Simulation summary

crystal  symmetry  system  method  remark  highest phonon wavenumber at q = 0 (without LO–TO splitting) [cm-1]  experiment
V₂CoIrSi₈  #160  -  PET-OMat-S (machine-learned potential)  without LO-TO splitting  392  -
KRbCd₂O₃  #166  -  DFT (PBE)  without LO-TO splitting  657  -
Ga5AlP6  P3m1  -0.5% biaxial strain in the (0001) plane  DFT (PBE)  without LO-TO splitting  443  -
In₂TeSe  -  two-dimensional (2D) nanosheet, +2% biaxial strain in its plane  PBE+D3(BJ)  without LO-TO splitting  209  -
HfNbN₂  #187  -  DFT (PBEsol)  without LO-TO splitting  652  -
Zn₂SnSiO₆  #14  -  rigid-ion Morse (force field)  without LO-TO splitting  860  -
Si₂GeSn  #6  -  PET-MAD-S 1.6 (machine-learned potential)  without LO-TO splitting  457  -
NaCl-type cesium iodide  -  +3% biaxial strain in the (001) plane  PBE+D3(BJ)  without LO-TO splitting  67  unstrained CsI (Pm-3m): highest zone-centre phonon = 63.7 cm⁻¹ (give or take 1.7)
W₄Se₇Te  #156  -1.2% biaxial strain in the (0001) plane  GFN1-xTB (tight binding)  without LO-TO splitting  316  -
cesium chloride  #194  -  DFT (PBEsol)  without LO-TO splitting  110  CsCl (Pm-3m): highest zone-centre phonon = 101 cm⁻¹ (film, far-infrared transmission)
CdHg₂Te₃  #156  -  Stillinger-Weber (force field)  without LO-TO splitting  198  -
PtSe  -  two-dimensional (2D) nanosheet, on the lattice of PtTe  r2SCAN meta-GGA  without LO-TO splitting  196  -